DFT results

Within LDA, the (100) Ga₂Co₂Y surface [I4/mmm, No. 139] (slab thickness = 8.0 Å) is found to have a WF of 4.44 eV.

Within GGA-PBEsol, the (100) InAg₂Au₃ surface [Pmmn, No. 59] (slab thickness = 7.2 Å) is found to have a surface energy σ of 0.87 J/m².

Within HSE, C substituting for N in LaPdGeN [P4/nmm] (1 in 8) is found to have an electronic DOS in a window of about ±0.4 eV centered on the Fermi energy of 0.294 states/eV per atom.

A neutral Cu-on-Rh antisite in RhPdCuAl [F-43m] (32-atom cell) was studied in TPSS, where its electronic DOS in a window of about ±0.4 eV centered on the Fermi energy equals 0.277 states/eV per atom.

When Ba2CaWO6 (I4/m) is measured, the band gap is 3.6 eV (powder, diffuse reflectance). Within HSE, barium calcium tungstate [C2/m, No. 12] is found to have a computed E_g of 4.32 eV.

the (010) LaSeO₃F surface [P1̄, No. 2] (slab thickness = 13.4 Å) was studied in HSEsol, where its E_vac − E_VBM equals 6.23 eV.

Within r2SCAN+D4, the (010) surface of TeO2 [Fdd2] (13.2 Å film) is found to have a conduction band minimum below the vacuum level of 2.57 eV.

Within r²SCAN, the (100) Zn₂MgSSe₂ surface [I4̄m2, No. 119] (slab thickness = 4.0 Å) is found to have a conduction band minimum below the vacuum level of 3.17 eV.

Within r²SCAN, Re substituting for Si in Ni2SiO4 [Fd-3m] (1 in 8) (remark: doubtful) is found to have an a of 8.092 angstrom and a change in average atomic volume of 1.889 %.

Ti₂ZrHfN₄ [R3̄m, No. 166] was studied in PET-OMat-S (machine-learned potential), where its formation energy equals -1.77 eV atom⁻¹.

As measured, HfB2 (P6/mmm) has a work function of 3.83 eV. Within r²SCAN, the (101̄1) hexagonal hafnium diboride surface (slab thickness = 10.6 Å) is found to have a WF of 4.28 eV.

Within HSE, sulfur replacing selenium (S_Se) in a sheet of Mg₂SeI₂ (1 out of 7) is found to have a substitution energy E_sub of -0.09 eV.

Within PET-MAD-S 1.6 (machine-learned potential), ZrTi2Nb6 [C2/m] is found to have a bulk modulus K of 114 GPa.

Within r²SCAN, a (100) film of Y5P4S (about 9 Å thick ({310} on the underlying cubic axes), with La for the outermost Y) is found to have a computed E_g of 0.00 eV.

Within rVV10, arsenic replacing selenium (As_Se) (site 2 of 5) in Sn₂Zr₂S₃Se₅ [P3m1, No. 156] (1 out of 20) is found to have a substitution energy E_sub of 1.86 eV.

Within r²SCAN, a neutral La vacancy in LaCu2O4 [I41/a] (28-atom cell) is found to have a mean radial displacement of the defect's first coordination shell (positive outward) of 0.115 angstrom and a greatest distance moved by any host atom of 0.205 angstrom.

Within rVV10, HBiSe₂O₆ [Cmc2₁, No. 36] is found to have a volume per atom of 17.1 Å³/atom.

A neutral Zr vacancy (site 1 of 2) in Hf3Zr4N7 [R3] (28-atom cell, from the pure elements) was studied in r²SCAN (remark: doubtful), where its E_f equals 1.88 eV.

Within MGGAC, the (100) Ga₂Zr₂La surface [I4/mmm, No. 139] (slab thickness = 8.5 Å) is found to have an electronic DOS in a window of about ±0.2 eV centered on the Fermi energy of 1.311 states/eV per atom.

The (311) surface of L12 CrPt3 [Pm-3m] (7.0 Å film) was studied in r²SCAN (remark: doubtful: it includes the strain energy of another functional's geometry), where its surface energy σ equals 2.21 J/m².

A neutral Li interstitial in In3Al3P5Sb [Cm] (36-atom cell, from the pure elements) was studied in MACE-MPA-0 (machine-learned potential), where its E_f equals -0.10 eV.

A neutral vacancy on the tin sublattice (V_Sn) in Sn₂Cd₂As₃Sb [C2, No. 5] (32-atom host supercell, chemical potentials taken from the elemental phases) was studied in HSE (remark: doubtful: it includes the strain energy of another functional's geometry), where its E_f equals 1.25 eV.

Within HSE, In₉LaCa₂ [P4/mmm, No. 123] is found to have an electronic DOS in a window of about ±0.4 eV centered on the Fermi energy of 0.423 states/eV per atom.

Within r2SCAN+rVV10, lead replacing arsenic (Pb_As) (site 2 of 2) in monoclinic arsenic selenide (1 out of 16) (remark: doubtful) is found to have a substitution energy E_sub of 0.09 eV.